CuHfSc (space group No. 107) | BLYP (remark: doubtful: it includes the strain energy of another functional's geometry) | formation energy: -0.14 eV per atom
Al3ZnSc2 (space group No. 194), Cu atom occupying a Zn lattice site, on 1 of 6 sublattice sites | DFT (r2SCAN) | density of states within about 0.4 eV of the Fermi level: 0.653 states/eV per atom
double perovskite CoFeLa2O6 (space group No. 148), (11-20) slab, 5.4-Å-thick slab | DFT (r2SCAN) | electron affinity: 4.20 eV
pyrochlore lanthanum zirconate, Lu atom occupying a La lattice site, on 1 of 8 sublattice sites | DFT (PBEsol) | lattice constant a: 10.71 Å | mean distance from the doped site to its 8 nearest neighbours: 2.541 Å | change in volume per atom: -0.662 %
ZnCaSi (space group No. 194), (11-20) slab, 10.4-Å-thick slab | DFT (PBEsol) | ionization energy: 3.90 eV
Al3Ru6NbTi2 (space group No. 164) | optPBE-vdW | density of states within about 0.4 eV of the Fermi level: 0.709 states/eV per atom
barium iron tantalate (Ba2FeTaO6) (space group No. 123), S atom occupying an O lattice site (next to 2 Ta), on 1 of 24 sublattice sites | HSE12s (remark: not the ground state; doubtful) | net spin moment of the cell: 20 μB
scheelite rubidium perrhenate, (001) slab, 13.0-Å-thick slab | N12-SX | computed smallest direct gap: 6.015 eV
HgP2 (space group No. 96), (001) slab, 19.6-Å-thick slab | HISS | ionization energy: 5.33 eV
LaMn2BSi2 (space group P4/mmm) | PBEsol+DMFT | largest lasting moment of a d shell in the paramagnet: 0.970 μB | largest instantaneous moment of a d shell: 2.103 μB
Al2TaTi5C4 (space group No. 164), neutral vacancy on the Ti sublattice (site 3 of 3), 48-atom host supercell, chemical potentials taken from the elemental phases | DFT (PBEsol) | formation energy: 7.96 eV
Engel's salt (KMgH9C2O10), neutral interstitial Li atom, periodic cell with 46 atoms | DFT (r2SCAN) | net spin moment of the cell: 1 μB | largest spin moment on one atom: 0.277 μB
Zr2Hf2N3 (space group No. 2), neutral vacancy on the N sublattice (next to 3 Hf and 3 Zr), periodic cell with 28 atoms | r2SCAN+SOC | density of states within about 0.4 eV of the Fermi level: 0.391 states/eV per atom
CdBe2Se3 (space group No. 9) | hybrid DFT (HSE06) | formation energy: -0.83 eV per atom
uranium trioxide (UO3) (space group No. 221) | DFT (r2SCAN) | volume: 17.7 Å³ per atom; vs experiment: volume = 17.82 Å³/atom (diffraction)
ZnHgSe2 (space group No. 122), (110) slab, 4.2-Å-thick slab | hybrid DFT (HSE06) | ionization energy: 6.17 eV
InRhRuHf (space group No. 216), neutral Rh-on-Hf antisite defect, periodic cell with 32 atoms | SCAN (remark: doubtful: the average over energy may be far from the value at the Fermi level itself, and can even change the other way) | density of states within about 0.4 eV of the Fermi level: 0.300 states/eV per atom
Al3In2N5 (space group No. 160), neutral vacancy on the N sublattice (site 4 of 5), periodic cell with 40 atoms | r2SCAN+D3(BJ)-ATM (remark: doubtful) | net spin moment of the cell: 0.500 μB | largest spin moment on one atom: 0.018 μB
RuO2 (space group C2/m), (001) surface, 10.8 Å film | DFT (r2SCAN) | work function: 5.58 eV; vs experiment: RuO2 (P42/mnm): work function = 4.9 eV
K2S2O5 (space group No. 11), (010) slab, 9.2-Å-thick slab | DFT (PBEsol) | electron affinity: 2.69 eV
Pd4TiZrHf2Ge8 (space group No. 107) | hybrid DFT (HSE06) | density of states within about 0.4 eV of the Fermi level: 0.428 states/eV per atom | energy of mixing from HfTiPd2Ge4 and HfZrPd2Ge4 in the P4mm structure: 6.954 meV/atom
GaAl3P2Sb2 (space group Cm), (010) surface, 4.1 Å film | AM05 (remark: doubtful: it includes the strain energy of another functional's geometry) | surface energy: 0.55 J/m²
TiTa2C3 (space group No. 47), neutral Ti-on-Ta antisite defect (site 2 of 3), periodic cell with 48 atoms | DFT (r2SCAN) | density of states within about 0.4 eV of the Fermi level: 0.296 states/eV per atom
Al2PdPtZr2 (space group No. 38) | PBEsol+DMFT | largest lasting moment of a d shell in the paramagnet: 0.016 μB | largest instantaneous moment of a d shell: 0.774 μB | mass enhancement of the quasiparticles: 1.003